Calculated properties

Task: estimate the DFT (PBEsol) result for ordered MgS<sub>0.25</sub>Se<sub>0.5</sub>Te<sub>0.25</sub> in Pm.
Answer: density 3.217 g cm⁻³, mean nearest-neighbor separation 2.537 Å, unit cell dimension a 6.812 Å, b 4.253 Å, unit-cell edge length c 7.390 Å and β angle of the conventional unit cell 90.14 °

Task: estimate the DFT (PBEsol) result for ordered Cs<sub>0.5</sub>Li<sub>0.5</sub>TaO<sub>3</sub> in R3m.
Answer: density 7.494 g cm⁻³, mean nearest-neighbor separation 2.026 Å, unit cell dimension a 5.683 Å, unit-cell edge length c 14.21 Å and average of the 12 shortest interatomic distances from the Cs site 2.864 Å

Task: estimate the DFT (PBE) result for AgEuO<sub>2</sub> in R-3m.
Answer: density 6.755 g cm⁻³, mean nearest-neighbor separation 2.127 Å, unit cell dimension a 3.661 Å, unit-cell edge length c 18.54 Å and average of the 2 shortest interatomic distances from the Ag site 2.052 Å

Task: estimate the DFT (PBE) result for GaInO<sub>3</sub> in P6<sub>3</sub>/mmc.
Answer: density 6.429 g cm⁻³, mean nearest-neighbor separation 2.017 Å, unit cell dimension a 3.369 Å, unit-cell edge length c 12.22 Å and average of the 6 shortest interatomic distances from the In site 2.218 Å
Experimentally, it has a = 3.31, c = 12.039 Å (database record of J. Inorg. Nucl. Chem. 30).

Task: estimate the DFT (PBEsol) result for AlNiCu<sub>2</sub> in Fm-3m.
Answer: density 7.548 g cm⁻³, mean nearest-neighbor separation 2.477 Å, unit cell dimension a 5.721 Å and average of the 8 shortest interatomic distances from the Al site 2.477 Å

Q: What does DFT (PBEsol) give for AuNiGe<sub>2</sub> in Pmn2<sub>1</sub>?
A: The density is 10.16 g cm⁻³, the mean nearest-neighbor separation is 2.453 Å, the unit cell dimension a is 3.826 Å, the b is 5.214 Å, the unit-cell edge length c is 6.570 Å and the average of the 10 shortest interatomic distances from the Ni site is 2.774 Å.

Task: estimate the DFT (PBEsol) result for fluorite-type CoSi<sub>2</sub>.
Answer: density 5.106 g cm⁻³, mean nearest-neighbor separation 2.299 Å, unit cell dimension a 5.310 Å and average of the 8 shortest interatomic distances from the Co site 2.299 Å
In experiments on it, the density is 4.9 g/cm³ (300 K) and a = 5.363 Å (CaF2 type).

Q: What does r2SCAN meta-GGA give for PdTe2 in Pa-3?
A: The density is 8.100 g cm⁻³, the mean nearest-neighbor separation is 2.761 Å, the unit cell dimension a is 6.668 Å and the average of the 4 shortest interatomic distances from the Te site is 2.803 Å.
In experiments on PdTe2 (Cd(OH)2 (C6) type, P-3m1), the density is 8.3 g/cm³ (single crystal, X-ray density).

Task: estimate the DFT (PBEsol) result for TaSbO<sub>5</sub> in Amm2.
Answer: density 6.574 g cm⁻³, mean nearest-neighbor separation 1.929 Å, unit cell dimension a 3.841 Å, b 3.862 Å, unit-cell edge length c 13.03 Å and average of the 6 shortest interatomic distances from the Sb site 1.983 Å

Task: estimate the DFT (PBEsol) result for TaHf<sub>3</sub>C<sub>4</sub> in P4/mmm.
Answer: density 13.38 g cm⁻³, mean nearest-neighbor separation 2.252 Å, unit cell dimension a 3.227 Å, unit-cell edge length c 9.110 Å and average of the 6 shortest interatomic distances from the Ta site 2.262 Å

Q: What does DFT (PBE) give for AgNi2Sn in F-43m?
A: The density is 9.441 g cm⁻³, the mean nearest-neighbor separation is 2.698 Å, the unit cell dimension a is 6.232 Å and the average of the 8 shortest interatomic distances from the Ni site is 2.698 Å.

Q: What does DFT (PBEsol) give for C15 Al<sub>2</sub>Sc in Fd-3m (+3% biaxial strain in the (001) plane)?
A: The density is 2.937 g cm⁻³, the mean nearest-neighbor separation is 2.828 Å, the minimum first-shell distance around Sc is 3.109 Å, the maximum distance from Sc to its first-shell neighbors is 3.313 Å and the strain perpendicular to the (001) plane is -1.127 %.
Experimentally, unstrained Al2Sc (Fd-3m) has a density of 3.017 g/cm³ (X-ray density).